r2SCAN predicts that TiRh3 intermetallic in Pm-3m (-3% uniaxial strain along [111]) has a density of states within about 0.2 eV of the Fermi energy of 0.840 states/eV per atom, a ⟨vF⟩ of 4.368 10⁵ m/s, a strain-induced change in total energy of 18.37 meV per atom and a σ (uniaxial, tension positive) of -14.25 GPa.
PBEsol gives Mg2Pt3Si (magnesium platinum silicide) in R-3m (on the lattice of Mg2Ni3Si) a computed band-gap energy of 0.00 eV.
LDA gives LiRhSe2 (lithium rhodium selenide) in P-3m1 (remark: doubtful: it includes the strain energy of another functional's geometry) an E_form of -0.76 eV/atom.
HISS predicts that AgAuSn4Bi6 in P1 has a density of states within about 0.4 eV of the Fermi energy of 0.119 states/eV per atom and a mixing enthalpy with respect to Cc AgSn2Bi3 and Cc AuSn2Bi3 of 0.712 meV per atom.
HSE06 predicts that Rb2HgTe in Fm-3m has a computed band-gap energy of 2.56 eV.
PBEsol gives C2Ti3V in P6_3/mmc a compression modulus of 171 GPa.
PBEsol predicts that PbSnS2 in R-3m (+1.5% biaxial strain in the (0001) plane) (remark: without LO-TO splitting) has a highest optical phonon frequency at Γ of 224 cm⁻¹.
PBEsol gives Se8Si2TaY in I-4m2 an average volume per atom of 24.6 Å³/atom.
PBEsol predicts that BaSr2CaZn intermetallic in P4/mmm has a lowest zone-center optical phonon frequency (negative if imaginary) of 26.25 cm⁻¹, a 300 K lattice-scattering resistivity in the basal plane of 100.1 uOhm cm, a ρc (phonon-limited, 300 K) of 91.30 uOhm cm, an EPC constant λ of 0.416 and an electron MFP at 300 K of 3.170 nm.
r2SCAN+rVV10 gives molybdenum diselenide (MoSe2) in P6_3mc (remark: without LO-TO splitting) a highest optical phonon frequency at Γ of 303 cm⁻¹. As measured, MoSe2 (bilayer, P63/mmc) has a highest zone-centre phonon of 354 cm⁻¹ (few layers, 2 layers, 4 K, near-resonant Raman).
r2SCAN predicts that AgCu2SbTe4 in I-42m (+1.5% biaxial strain in the (110) plane) has a strain perpendicular to the (110) plane of -1.251 %.
LDA+SOC gives MgYAu2Cd2 intermetallic in P-3m1 (+1.5% biaxial strain in the (0001) plane, other dimensions held) a density of states within about 0.2 eV of the Fermi energy of 0.495 states/eV per atom.
PBEsol predicts that RbLiCdS2 (rubidium lithium cadmium sulfide) in I-4m2 has a single-crystal elastic constant C13 of 13.68 GPa, a single-crystal elastic constant C33 of 43.38 GPa, a single-crystal elastic constant C44 of 8.38 GPa, a Poisson's ratio from the Hill-averaged bulk and shear moduli of 0.276, a polycrystalline P-wave velocity of 3.507 km/s and a transverse acoustic velocity vT in polycrystalline form of 1.952 km/s.
DD-r2SCANH+SOC predicts that Ba3Sc4O9 (barium scandium oxide) in R-3 has a computed band-gap energy of 5.88 eV.
HSE06 predicts that Y2Ga2AlN5 in R3m has a computed direct band gap of 2.686 eV.
vdW-DF-cx gives I2Sr2Te in P-3m1 (+2% biaxial strain in the (0001) plane) an average volume per atom of 41.9 Å³/atom.
r2SCAN+D3(BJ) predicts that LiS7Se in Cm has an E_form of -0.22 eV/atom.
PBEsol gives Zr2RuIn intermetallic in P4/mmm (remark: doubtful) a ⟨vF⟩ of 2.676 10⁵ m/s.
HSE06 gives PdZnAs (palladium zinc arsenide) in F-43m a computed band-gap energy of 0.00 eV.
HISS predicts that Cu2SnSb (copper tin antimonide) in R3m has a density of states within about 0.2 eV of the Fermi energy of 0.331 states/eV per atom and a ⟨vF⟩ of 10.99 10⁵ m/s.
r2SCAN predicts that CuGaHg2S2Se2 in P1 has an E_form of -0.44 eV/atom.
r2SCAN predicts that CdZn6S7 (cadmium zinc sulfide) in R3m has a lowest zone-center optical phonon frequency (negative if imaginary) of 31.70 cm⁻¹, a direction-averaged lattice contribution to the thermal conductivity at 300 K of 12.83 W m-1 K-1, a κL perpendicular to c at 300 K of 14.50 W m-1 K-1, a c-axis lattice thermal conductivity at 300 K of 9.496 W m-1 K-1 and an orientation-averaged phonon thermal conductivity at 300 K for isotopically pure material of 13.65 W m-1 K-1.
optB88-vdW gives ScGaN2 (scandium gallium nitride) in R3m an E_form of -1.18 eV/atom.
SG4 gives LiSr2BiO (lithium strontium bismuth oxide) in P4/mmm an average volume per atom of 23.5 Å³/atom.
optB88-vdW gives ZrMo2Se8 (zirconium molybdenum selenide) in P-3m1 (remark: doubtful: the gap is so narrow that the bands may be inverted) a conduction-band effective mass of 0.76 m₀.
PET-OMat-S (machine-learned potential) predicts that NiCu2 intermetallic in Cmcm (on the lattice of TiCu2) has a Γ-point frequency of the computational cell's topmost phonon branch of 168.3 cm⁻¹.
r2SCAN predicts that Ni2GaAl intermetallic in P4/mmm has an average volume per atom of 11.8 Å³/atom.
r2SCAN predicts that AuAg2 intermetallic in Immm (remark: without LO-TO splitting) has a highest optical phonon frequency at Γ of 138 cm⁻¹.
HISS gives AgZn2InO4 (silver zinc indium oxide) in I-42m a computed band-gap energy of 2.05 eV.
revPBE0 gives InAl2GaBAs5 in Cm a computed direct band gap of 2.128 eV.
HISS predicts that PtTe in P63/mmc has a density of states within about 0.2 eV of the Fermi energy of 0.447 states/eV per atom and a ⟨vF⟩ of 7.113 10⁵ m/s.
PBEsol predicts that MgZn2S3 in I-4m2 has a lowest zone-center optical phonon frequency (negative if imaginary) of 84.65 cm⁻¹, a direction-averaged lattice contribution to the thermal conductivity at 300 K of 15.87 W m-1 K-1, a κL perpendicular to c at 300 K of 17.64 W m-1 K-1 and an orientation-averaged phonon thermal conductivity at 300 K for isotopically pure material of 16.48 W m-1 K-1.